Calculated properties

Formula, Symmetry, System, lab value, Functional, Volume [Å^3/atom]
AgHgBrI, P3m1, -, -, PBE+D3(BJ), 30
WTa₂Hf₃N₆, P6̄, -, -, PBE, 12
Sn₂BiLiO₆, P4/mmm, -, -, MACE-MPA-0 (machine-learned potential), 13
rock-salt KF, -, 12 GPa, KF (Fm-3m) at ambient pressure: volume 19.11 Å³/atom (diffraction), r²SCAN, 15
Hf₂Nb₃C₂N₃, Imm2, -, -, r²SCAN, 11
NiCoRuSi₆, P3m1, 10 GPa, -, PBE, 13
FeB-type TiSi, Pnma, -, -, RPBE, 16
MoZrTi₂Si₄, Pm, uniaxial strain ∥ [100]: +3.6%, -, MACE-MPA-0 (machine-learned potential), 16
NiRuGe₂, Pmc2₁, (001)-plane biaxial strain: -1.2%, -, PET-OMat-S (machine-learned potential), 14
CdI₂, R3̄m, -, CdI2 (P3m1): volume 35.47 Å³/atom (diffraction), optB88-vdW, 37
MoW3S8, Imm2, -3% biaxial strain in the (010) plane, -, GFN1-xTB (tight binding), 16
Zn₂MgO₃, Cmc2₁, uniaxial strain ∥ [010]: -0.8%, -, PBE, 12